DFT results

* Ti8In (100) (I4/mmm), 13.3 Å thick: HSE06 hybrid DFT computed band gap 0.0 eV
* Ga2Te5 (digallium pentatelluride) (C2/m), sheet, layer count 1: PBEsol+D3(BJ) computed band gap 1.0 eV; vs experiment: Ga2Te5 (I4/m): smallest direct gap 1.36 eV (film, optical absorption corrected for scattering)
* ordered Ta0.125Nb0.875 (100) (I4/mmm), 6.9 Å thick: DFT (PBEsol) computed band gap 0.0 eV
* MgHf4InN2 (P-6m2), (11-20) surface, 8.0 Å film: MVS computed band gap 0.0 eV
* IrSbP (010) (P21/c), 12.3 Å thick: TPSS computed band gap 0.2 eV
* MnFe4 (Fmmm), (010) surface, 5.9 Å film: DFT (PBEsol) (remark: doubtful) computed band gap 0.0 eV
* Sr2PtH6 (110) (Cmce), 5.1 Å thick: HSE06 hybrid DFT computed band gap 3.4 eV
* Ti4AuIn3 (P4/mmm): HSE06 hybrid DFT computed band gap 0.0 eV
* HfTiCr6C4N4 (P-1): DFT (PBEsol) (remark: doubtful: it relaxed to a cell whose proportions differ from the given one's by over 8%) computed band gap 0.0 eV
* CsBrF2 (P63/mmc): WC computed band gap 3.2 eV
* Mg4AgGa5 (101) (P4/mmm), 11.9 Å thick: r2SCAN meta-GGA computed band gap 0.0 eV
* ScAg8 (110) (I4/mmm), 12.2 Å thick: HSEsol computed band gap 0.0 eV
* Nb2Au, (100) film, ~8 Å thick, outermost Nb replaced by W: r2SCAN meta-GGA computed band gap 0.0 eV
* V3C2 (Cmcm), (010) surface, 4.6 Å film: HSE06 hybrid DFT computed band gap 0.0 eV
* AuAg2SiSe4 (100) (I-42m), 11.5 Å thick: r2SCAN meta-GGA (remark: doubtful: the gap is so narrow that the bands may be crossed or inverted) computed band gap 0.1 eV
* ScNbO4 (Cmmm): HSE06 hybrid DFT computed band gap 3.6 eV; vs experiment: ScNbO4 (monoclinic wolframite-type, P2/c): band gap 4.8 eV (powder, UV-vis diffuse reflectance)